trigonal N₄TaTi₂W (space group P3m1, #156), -1.5% (0001) biaxial strain; MACE-MPA-0 (machine-learned potential); ΔE vs. the undeformed cell 10.46 meV per atom; average in-plane stress (σ_xx + σ_yy)/2 (tensile > 0) -11.50 GPa
monoclinic S₃TeZn₄ (space group Cm, #8), (001) biaxial strain, ε_∥ = -3%, ε_⊥ = 0; r²SCAN; mean NN distance 2.329 Å; distance from zinc to the closest atom in its first coordination shell 2.279 Å; longest Zn–X distance (X = first-shell neighbor) 2.531 Å
tetragonal PtW (space group P4/mmm, #123), -1.5% strain applied along the [110] axis; optB88-vdW; softest optical mode frequency at q = 0 (negative if unstable) 97.14 1/cm
tetragonal LaNbO₈Si₂ (space group I4̄m2, #119); TASK (remark: doubtful); CBM effective mass 6.07 m_0
Ca2ZrTiO6 (space group Amm2), on the lattice of Sr2ZrTiO6; PBE; mean NN distance 2.033 Å; Ca-site bond length averaged over the 12 nearest neighbours 2.892 Å
rhombohedral MnO₆SnTi₂ (space group R3, #146), +0.5% (0001) biaxial strain; PBEsol (remark: doubtful: the k-points may have missed a band edge, or a crossing of bands); CBM effective mass 2.67 m_0
monoclinic CNa₂O₃ (space group C2/m, #12); PBE+D3 (remark: doubtful); orientationally averaged effective hole mass (harmonic average) 3.040 m_0
tetragonal Ba₂NbO₆Sn (space group P4/mmm, #123); PBEsol; density ρ 6.841 g/cm³; mean NN distance 2.207 Å; a 4.132 Å; c 8.279 Å; Sn-site bond length averaged over the 6 nearest neighbours 2.101 Å
PtNiGe2 (space group Pmc21), -2% uniaxial strain along [001]; PET-OMat-S (machine-learned potential); cell volume per atom 15.2 Å3/atom
monoclinic Li₃O₁₆V₆ (space group Pm, #6); PBE+U; cell volume per atom 11.6 Å3/atom
tetragonal C₂HfO₈Zr (space group I4̄m2, #119); SevenNet-0 (machine-learned potential); bulk modulus 189 GPa
beta-Ge3N4 (space group P63/m), started as P63; PBE; cell volume per atom 12.7 Å3/atom
trigonal MoSSe (space group P3̄m1, #164), -0.5% strain applied along the [112̄0] axis; rev-vdW-DF2; theoretical minimum direct energy gap 0.818 eV
trigonal K₄O₆SbTa (space group P3, #143); LDA (remark: doubtful); orientationally averaged effective hole mass (harmonic average) 6.143 m_0
cubic Co₃Fe₅ (space group Im3̄m, #229), +0.8% (001) biaxial strain; SevenNet-l3i5 (machine-learned potential); ΔE vs. the undeformed cell 0.198 meV per atom; average in-plane stress (σ_xx + σ_yy)/2 (tensile > 0) 0.409 GPa
hexagonal NV (space group P6₃/mmc, #194), -0.5% (0001) biaxial strain; PBE; electronic density of states near the Fermi level (within about 0.2 eV) 0.372 states/eV per atom; average electron speed at the Fermi level 2.704 10⁵ m/s; ΔE vs. the undeformed cell 0.788 meV per atom; average in-plane stress (σ_xx + σ_yy)/2 (tensile > 0) -3.627 GPa
rhombohedral CdO₃Sn (space group R32, #155); PBEsol (remark: doubtful); orientationally averaged effective hole mass (harmonic average) 1.603 m_0
hexagonal Ge₃Sn (space group P6₃mc, #186); r²SCAN (remark: doubtful); electronic density of states near the Fermi level (within about 0.2 eV) 0.032 states/eV per atom
orthorhombic ClOV (space group Pmmn, #59), -0.8% (001) biaxial strain; r²SCAN+D3(BJ); maximum atom-resolved spin moment 1.875 Bohr magnetons; ΔE vs. the undeformed cell 1.450 meV per atom; average in-plane stress (σ_xx + σ_yy)/2 (tensile > 0) -1.630 GPa [experimental value: unstrained ClOV (Pmmn): ordered moment 1.3 μB (for V, 2 K, neutron powder diffraction)]
famatinite AlAs₄Ga₃, +2% strain applied along the [100] axis; PBEsol; c 11.31 Å; density ρ 4.798 g/cm³; mean NN distance 2.467 Å; distance from arsenic to the closest atom in its first coordination shell 2.465 Å; longest As–X distance (X = first-shell neighbor) 2.472 Å; mean strain normal to the load axis -0.625 %
monoclinic AgIn (space group C2/m, #12); r²SCAN; density ρ 8.838 g/cm³; mean NN distance 2.849 Å
trigonal CNNbTa (space group P3m1, #156), constrained to the TaMoCN lattice; PBEsol; electronic density of states near the Fermi level (within about 0.4 eV) 0.466 states/eV per atom
monoclinic Se₄SnZr (space group C2/m, #12), -1% strain applied along the [001] axis; PBE+D3(BJ); theoretical energy band gap 0.00 eV
ThPt2Si2 (space group I4/mmm); AM05; theoretical energy band gap 0.00 eV